HISS run on tetragonal Al₂As₇Ga₂In₃ (I4̄m2) finished: calculated direct gap E_g,dir = 1.570 eV, directionally averaged hole effective mass (harmonic mean) = 0.191 m_0, Hill-averaged shear modulus G_H = 41.75 GPa, Hill-averaged Young's modulus = 105.2 GPa, stiffness matrix element C11 = 136.3 GPa, stiffness matrix element C12 = 28.26 GPa
RPA@r²SCAN run on tetragonal In₂Pd₃ (I4/mmm) finished: E_form = -0.59 eV per atom
TPSSh run on rhombohedral Cd₄Te₅Zn (R3m) finished: calculated bandgap = 1.46 eV [observed: Cd0.8Zn0.2Te (alloy, F-43m): optical gap 1.57 eV (300 K, transmission cut-on energy, optical transmission)]
DFT-r2SCAN run on monoclinic CFe₂Ga (C2/m) (remark: not the ground state) finished: E_form = 0.13 eV per atom
DFT-PBEsol run on orthorhombic iron(II) oxide (Cmcm) finished: near-Fermi-level density of states (DOS, window half-width ≈ 0.4 eV) = 0.701 states/eV per atom, largest local magnetic moment (spin contribution) = 3.196 μB [observed: FeO (Fm-3m): ordered moment 4.03 μB (for Fe, for the composition Fe₀.₉₉O, at 8 K, by neutron diffraction, on a powder)]
DFT-PBEsol run on tetragonal Al₇As₂P₂Sb₃ (I4̄m2) finished: E_form = -0.29 eV per atom
PET-OMAD-S (machine-learned potential) run on rhombohedral BaLi₂Mg₂Si₂ (R3̄m) finished: E_form = -0.32 eV per atom
DFT-PBEsol run on La2RhGa (Amm2) finished: near-Fermi-level density of states (DOS, window half-width ≈ 0.2 eV) = 0.803 states/eV per atom, mean Fermi velocity ⟨v_F⟩ = 3.035 10⁵ m/s, Hill-averaged shear modulus G_H = 12.28 GPa, Hill-averaged Young's modulus = 34.78 GPa, direction-averaged ω_p = 3.037 eV, product of resistivity and electron mean free path, averaged over directions = 19.79 10⁻¹⁶ Ω m²